compound; space group; case; method; theoretical direct gap Eg,dir [eV]; observed
w-BN; P63mc; -1% uniaxial strain along [1-100]; WC; 8.349; BN (hexagonal (layered), P63/mmc): smallest direct gap = 6.42 eV (film, 300 K, photocurrent excitation spectroscopy)
ScInN2; R-3m; +1% biaxial strain in the (0001) plane; PBE; 1.350; -
Ga2B2N3P; P3m1, No. 156; -; GW (G0W0 from PBE); 1.996; -
PbZnO2; P4mm; +2.4% uniaxial strain along [110]; mBJ; 3.029; -
scandium aluminate; R32, No. 155; -; optB86b-vdW; 4.462; -
MgLaScO4; I4mm, No. 107; at 8 GPa; GW (G0W0 from PBE); 4.521; -
zirconium silicate; Pmc21, No. 26; -; SCAN; 5.310; -
Sn2Zn2S3Se; P3m1, No. 156; -; PBE; 1.292; -